DFT results

crystal  space group  system  theory  remark  result  experiment
Cd3PbSe4  Pm-3m  on the lattice of Cd3PbS4  hybrid DFT (HSE06)  -  calculated VBM–CBM gap 0.00 eV  -
Sr2FeNbO6  C2/m  +2.4% uniaxial strain along [010]  DFT (r2SCAN)  not the ground state  largest local spin magnetic moment μ_spin 4.057 Bohr magnetons; strain energy per atom 5.224 meV atom⁻¹; uniaxial normal stress (compression negative) 5.533 GPa  -
U3Si  I4/mcm  +3.6% biaxial strain in the (100) plane, other dimensions held  DFT (r2SCAN)  -  average nearest-neighbor distance 2.922 Å; distance from silicon to the closest atom in its first coordination shell 2.978 Å; longest Si–neighbour distance in the first coordination sphere 3.099 Å  -
Ca3FeNb2O9  P-3m1  at 12 GPa  MS-B86bl  -  magnetic moment per atom 0.00 μB/atom  -
Ti3TaZn2C2  P3m1  -  DFT (PBEsol)  -  V/N 13.6 Å^3/atom  -
CoAg4Ni3  Pm  -  EAM (force field)  -  incompressibility 123 GPa  -
Ca3CdO4  Pmmm  -  mBJ  -  E_onset (α = 10 μm⁻¹) 5.380 eV; reflectivity at 589 nm 8.685 %; 589 nm refractive index 1.836; 589 nm extinction coefficient 0.000; 193 nm refractive index 2.270; 193 nm extinction coefficient 0.469  -
ordered Mg0.2Hg0.8S  P3m1  P3m1 order with 20% unlike pairs  DFT (PBEsol)  -  V/N 24.9 Å^3/atom  -
ordered HgSe0.8Te0.2  R3m  -3% biaxial strain in the (0001) plane  AM05  -  V/N 30.3 Å^3/atom  -
PdCo2Pt5Ni2  P2/m  +2% uniaxial strain along [100]  r²SCAN+rVV10  -  DOS near E_F (about ±0.2 eV) 0.835 states/eV per atom; spin polarization ratio near the Fermi energy -50.98 %; largest local spin magnetic moment μ_spin 2.220 Bohr magnetons; strain energy per atom 4.452 meV atom⁻¹; uniaxial normal stress (compression negative) 5.197 GPa  -
ordered Zr0.5Ti0.5Ge0.5Si1.5  C2  +1.2% uniaxial strain along [001]  DFT-LDA  -  DOS near E_F (about ±0.2 eV) 0.353 states/eV per atom; strain energy per atom 2.016 meV atom⁻¹; uniaxial normal stress (compression negative) 3.459 GPa  -
Ba4RhP  C2/m  -  hybrid DFT (HSE06)  -  DOS near E_F (about ±0.2 eV) 0.531 states/eV per atom  -
PbMgSn2Se4  Cmmm  -  WC  -  V/N 25.4 Å^3/atom  -
C4HN5  P2_1/c  at 6 GPa  rVV10  -  V/N 10.0 Å^3/atom  C4HN5 (P21/c) at ambient pressure: volume = 12.72 Å³/atom (200 K, diffraction)
1T-ZrTe2  -  -1% uniaxial strain along [11-20]  r²SCAN+D3(BJ)  -  V/N 30.5 Å^3/atom  -
KPF6  R-3  -  optB88-vdW  -  calculated VBM–CBM gap 7.57 eV  -
thortveitite (Sc2Si2O7)  -  at 10 GPa  hybrid DFT (HSE06)  -  a-axis lattice constant 6.416 Å; length of lattice vector b 8.310 Å; c lattice constant 4.614 Å; ρ_calc 3.564 g/cm^3; average nearest-neighbor distance 1.689 Å; distance from silicon to the closest atom in its first coordination shell 1.598 Å  Sc2Si2O7 (C2/m): a = 6.503, b = 8.498, c = 4.682 Å (structure refinement, on the paper's own axes); Sc2Si2O7 (C2/m) at ambient pressure: density = 3.39 g/cm³
NaTaO3  Fd-3m  -  DFT (r2SCAN)  -  hole conductivity effective mass (directional harmonic mean) 1.300 m0  -
TaNb2Ru8Co  Cm  -  MACE-MPA-0 (machine-learned potential)  -  shear modulus (VRH average) 102.1 GPa; Hill-averaged Young's modulus 270.5 GPa; ν_VRH 0.325; polycrystalline longitudinal sound velocity 5.826 km s⁻¹; aggregate shear-wave velocity V_S 2.967 km s⁻¹; elastic Debye temperature θ_D 403.8 K  -
Na2ScPSe2S2  P2/m  -  DFT (PBEsol)  -  heat of formation -1.03 eV/atom  -
ordered Ga0.625Al0.375Te0.375Se0.625  P3m1  at 1 GPa  rev-vdW-DF2  doubtful  average electron effective mass 0.38 m0  -
In5GaNAs5  Cm  -  DFT (PBEsol)  -  heat of formation -0.10 eV/atom  -
Li2BaSiO4  I-42m  -1% biaxial strain in the (100) plane  GW (G0W0 from HSE06)  -  E_onset (α = 10 μm⁻¹) 8.651 eV; reflectivity at 589 nm 6.185 %; 589 nm refractive index 1.662; 589 nm extinction coefficient 0.000; 193 nm refractive index 1.817; 193 nm extinction coefficient 0.000  -
C5H8Te3  C2/c  -  HSE06+D3  -  distance from tellurium to the closest atom in its first coordination shell 2.013 Å; longest Te–neighbour distance in the first coordination sphere 2.174 Å  -
ordered In0.2Al0.8As0.2P0.2Sb0.6  P1  P1 order with 60% unlike pairs  LAK  doubtful: it includes the strain energy of another functional's geometry  total energy with respect to the Cm-ordered phase 0.680 meV atom⁻¹  -
ZrMnCoSn  F-43m  -  r²SCAN+rVV10  -  heat of formation -0.14 eV/atom  -
KFeSe2  C2/c  -  DFT-LDA  -  largest local spin magnetic moment μ_spin 2.751 Bohr magnetons  ordered moment = 3 μB (for Fe, moment perpendicular to chain)
Al5N3PAs  C2221  -  DFT (PBEsol)  -  heat of formation -0.83 eV/atom  -
FeCo9Pd2  P3m1  -  hybrid DFT (HSE06)  -  calculated VBM–CBM gap 0.00 eV  -
Hf2Zr2CN3  P3m1  at 1.5 GPa  r²SCAN+rVV10  -  DOS near E_F (about ±0.2 eV) 0.244 states/eV per atom  -
CdVF6  Fm-3m  spins ferromagnetic  DFT (r2SCAN)  -  calculated VBM–CBM gap 0.00 eV  -
YCrO3  Pnma  +1.6% uniaxial strain along [100]  DFT (r2SCAN)  not the ground state; doubtful: the result may have an error that comes from the set-up or the analysis  average electron effective mass 1.60 m0  -